Computed values

HSE06 predicts that MgH2P2O6·4H2O (P-1) has a theoretical band gap of 7.1 eV.

r²SCAN predicts that Sc2Pd2GaAl3 (Cm) has a unscreened plasma energy of free electrons of 3.93 eV, a least unscreened plasma energy over polarisations of 3.12 eV, a lowest plasmon of 15.30 eV, a plasmonic quality −ε1/ε2 at 633 nm of 0.15, a sunlight absorbed by an opaque piece of 43 % and a daylight through a 10 nm film of 27 %.

r²SCAN gives CaRh4As2 (P42/mnm) a nearest neighbours (Rh–As) of 2.48 Å and a nearest neighbours (Ca–As) of 2.94 Å.

r2SCAN+rVV10 predicts that Sr6Bi3P (P21/c) has an elastic constant (C46) of -1.6 GPa.

HSE06 gives Ba2SrIr3O12 (Cm) a sizes of the largest moments within atomic spheres (Ir) of 0.55 μB and a sizes of the largest moments within atomic spheres (O) of 0.42 μB.

HSE06 predicts that C17H17N3 (P-1) has a theoretical band gap of 4.4 eV.

r²SCAN gives Dy3GaS6 (Cmc21) a field gradient Vzz (Ga) of -2.69 ×10²¹ V/m², a field gradient's asymmetry (Ga) of 0.93, a quadrupole coupling size (Ga) of 11.1 MHz and a highest NQR line (Ga) of 6.30 MHz.

r²SCAN predicts that Pr6Fe13Au (I4/mcm) has a mean Bader charge (Pr) of 1.02 e, a mean Bader charge (Fe) of -0.32 e and a mean Bader charge (Au) of -2.01 e.

r²SCAN predicts that quicklime (CaO) (Pm-3m) has a volume of 12 Å³/atom. Measurements on CaO (Fm-3m) find a volume of 13.91 Å³/atom (diffraction).

r²SCAN predicts that KNbO(P2O7) (P21/c) has an energy above hull of 8 meV/atom, a cohesive energy of 5.65 eV/atom and a density of 2.97 g/cm³.

HSE06 gives CaAg2ZrF8 (Pmmm) a theoretical least direct gap of 4.59 eV and a theoretical band gap with spin-orbit coupling of 4.46 eV.

r²SCAN predicts that Am2(CN2)Cl2 (C2/m) has a magnetisation of 1.14 T.

r2SCAN+rVV10 predicts that Ba2PbB2S6 (C2/m) has an electrons per atom (filled shells, Ba 5p) of 6.0, a band centre from the valence band top (filled shells, Ba 5p) of -12.54 eV, an electrons per atom (filled shells, Pb 6s) of 1.9, a band centre from the valence band top (filled shells, Pb 6s) of -7.15 eV, an electrons per atom (filled shells, Pb 6p) of 1.5 and an electrons per atom (filled shells, B 2p) of 2.3.

r²SCAN gives MnAu7 (Fm-3m) an electrons per atom (filled shells, Mn 3d) of 5.4, a band centre from the Fermi level (filled shells, Mn 3d) of -3.89 eV, an electrons per atom (filled shells, Au 5d) of 9.8 and a band centre from the Fermi level (filled shells, Au 5d) of -4.53 eV.

r2SCAN+U predicts that HgPu2F7 (P-1) has a states at the Fermi level per eV per atom of its element (Hg 5d) of 0.001, a states at the Fermi level per eV per atom of its element (Pu 6d) of 0.014, a states at the Fermi level per eV per atom of its element (Pu 5f) of 3.51 and a states at the Fermi level per eV per atom of its element (F 2p) of 0.039.

r²SCAN gives BiRhS2 (R-3m) a nearest neighbours (Rh–S) of 2.37 Å and a nearest neighbours (Bi–S) of 2.83 Å.

r2SCAN+U gives NaNdFeWO6 (P21) (remark: 4f levels left out; 4f moments left out) a gap slope with pressure of -28.2 meV/GPa, a theoretical gap slope with log volume of 3.74 eV, a log moment slope with log volume of 0.02 and a hydrostatic bulk modulus of 133 GPa.

r2SCAN+rVV10 predicts that CH7CuN9 (C2/c) has an electron density of states mass of 18 m_e, an effective density of conduction states at 300 K of 1.9e+21 per cm³, a distance to the next conduction band of its spin of 1.88 eV, a hole mass of 1.5 m_e, a hole density of states mass of 3.7 m_e and an effective density of valence states at 300 K of 1.8e+20 per cm³.

r²SCAN predicts that UMn5P3 (Pnma) has a net moment of 0.0 μB/atom.

r²SCAN gives Ca2Ir2Sn (C2/c) a field gradient Vzz (Ca) of 3.67 ×10²¹ V/m², a field gradient's asymmetry (Ca) of 0.70, a quadrupole coupling size (Ca) of 3.62 MHz, a highest NQR line (Ca) of 0.735 MHz, a field gradient Vzz (Sn) of -19.3 ×10²¹ V/m² and a field gradient's asymmetry (Sn) of 0.24.

r²SCAN predicts that Ni7Ge8 (P2/m) has a volume of 14 Å³/atom.

r²SCAN predicts that MgV4Ir5 (P4/mmm) has an absorption of a small sphere in water (400 to 700 nm) of 8.9 μm²/μm³ and an absorption of a small sphere in water (700 to 1350 nm) of 3.8 μm²/μm³.

r2SCAN with spin–orbit coupling gives Cs2RbH3 (P-3m1) a r2SCAN gap with the coupling of 2.75 eV.

r2SCAN+rVV10 predicts that RbHf2Br9 (P2/c) has a quadrupole coupling size (Hf) of 339 MHz and a highest NQR line (Hf) of 70.1 MHz.

r2SCAN+rVV10 predicts that BeIn2Po4 (I-4) has an electron density of states mass of 0.069 m_e, an effective density of conduction states at 300 K of 4.6e+17 per cm³, a distance to the next conduction band of 0.45 eV, a hole mass of 0.38 m_e, a hole density of states mass of 0.98 m_e and an effective density of valence states at 300 K of 2.5e+19 per cm³.

r2SCAN+rVV10 predicts that PaSn4S7 (Cm) has a mean Bader charge (Pa) of 2.31 e, a mean Bader charge (Sn) of 1.16 e and a mean Bader charge (S) of -0.99 e.

r²SCAN gives Ba2Pt6GaAs (R-3m) a theoretical band gap with spin-orbit coupling of 0.00 eV.

r2SCAN with spin–orbit coupling gives RbTlCa2F6 (Fm-3m) a valence spin splitting of 0.00 meV, a valence spin splitting coefficient α of 0.00 eV Å, a conduction spin splitting of 0.00 meV and a conduction spin splitting coefficient α of 0.00 eV Å.

r²SCAN gives YAuP2 (P4/nmm) an absorption of a small sphere in water (400 to 700 nm) of 17 μm²/μm³ and an absorption of a small sphere in water (700 to 1350 nm) of 6.2 μm²/μm³.

r2SCAN+rVV10 gives C10H4Br2O3 (P21/c) a nearest neighbours (C–H) of 1.08 Å, a nearest neighbours (C–O) of 1.22 Å, a nearest neighbours (C–C) of 1.36 Å and a nearest neighbours (C–Br) of 1.88 Å.

r2SCAN shifted to the HSE06 gap predicts that KCaBO3 (C2/m) has a refractive index at 589 nm (at 43° from c) of 1.60, a refractive index at 589 nm (along b) of 1.66 and a refractive index at 589 nm (at 31° from a) of 1.66.

r²SCAN predicts that Ca6Sb2ON (Fm-3m) has a field gradient Vzz (Ca) of -6.44 ×10²¹ V/m², a field gradient's asymmetry (Ca) of 0.00, a quadrupole coupling size (Ca) of 6.35 MHz, a highest NQR line (Ca) of 1.36 MHz, a field gradient Vzz (Sb) of 0.00 ×10²¹ V/m² and a field gradient Vzz (O) of 0.00 ×10²¹ V/m².